First-principles data

At the HSE06 level, RuGe (Pnma) (lattice fixed to that of NiGe) shows a calculated electronic band gap of 0.00 eV. Experimentally, unstrained RuGe (B20 cubic, P213) has a band gap of 0.15 eV (ceramic, electrical resistivity). According to HSE06+D3(BJ), Hf3TeSe (Cmcm) has a calculated electronic band gap of 0.00 eV. According to DD-r2SCANH, FrBrCl (C2/m) (pressurized to 3 GPa) has a calculated electronic band gap of 4.10 eV. At the DD-r2SCANH level, MoLi3O3F3 (R3) (pressurized to 1.5 GPa) shows a calculated electronic band gap of 7.56 eV. At the HISS level, Na2AuBi (Cmcm) shows a calculated electronic band gap of 0.80 eV. At the BEEF-vdW level, Al3PtNb2 (Cmmm) shows a calculated electronic band gap of 0.00 eV. According to PBEsol, SrO2 (Immm) (at 10 GPa) has a calculated electronic band gap of 2.18 eV. According to HSE06, Zn4MgSe3Te2 (R3m) (+1% biaxial strain parallel to (0001)) has a calculated electronic band gap of 1.57 eV. At the AM05 level, MgBaTe2 (Cmcm) shows a calculated electronic band gap of 1.64 eV. According to r2SCAN, Ba2NiLi (R3m) has a calculated electronic band gap of 0.00 eV. According to LDA (VWN), 3R-WS2 (R3m) has a calculated electronic band gap of 0.94 eV. In the lab, it shows an optical gap of 2.07 eV (3R). According to DD-r2SCANH, γ-phosphorus(V) nitride (uniaxially strained by -3% along [100], zero transverse strain) has a calculated electronic band gap of 4.88 eV. Experiment gives P3N5 (amorphous) an optical gap of 5.1 eV (film, approximate value).